{"compound": "Ge1 Se1 Sn2 Te2(11-20) slab", "space_group": "P3m1", "system": "6.4 Å film", "method": "DFT-PBEsol", "calculated lowest direct band-gap energy E_dir [eV]": 0.582}
{"compound": "S3 Se2 Te1 W3", "space_group": "Cm", "method": "HSE06@PBE", "calculated lowest direct band-gap energy E_dir [eV]": 1.581}
{"compound": "Re1 S1 Te1", "space_group": "F-43m", "method": "PBE+rVV10L", "remark": "doubtful: the gap is so narrow that the bands may be crossed or inverted", "calculated lowest direct band-gap energy E_dir [eV]": 0.692}
{"compound": "F8 Sn1 Ti1", "space_group": "Cmmm", "system": "sheet, 2 layers", "method": "PBE+D3(BJ)", "calculated lowest direct band-gap energy E_dir [eV]": 3.712}
{"compound": "Cd1 Cl2", "space_group": "P-4m2", "system": "sheet, 1 layer", "experiment": "bulk Cd1 Cl2 (R-3m): band gap = 6.4 eV (single crystal, near-normal-incidence reflectance)", "method": "PBE+D3(BJ)", "calculated lowest direct band-gap energy E_dir [eV]": 3.647}
{"compound": "rhombohedral GeTe(11-20) slab", "system": "6.2 Å film", "method": "HSE06@PBE", "calculated lowest direct band-gap energy E_dir [eV]": 0.972}
{"compound": "Mo1 Se1 Te1", "space_group": "P63mc", "method": "DFT (LDA)", "calculated lowest direct band-gap energy E_dir [eV]": 1.250}
{"compound": "BiTeI", "space_group": "P63mc", "system": "sheet, 2 layers", "experiment": "bulk BiTeI (P-3m1): band gap = 0.38 eV", "method": "rVV10", "calculated lowest direct band-gap energy E_dir [eV]": 1.369}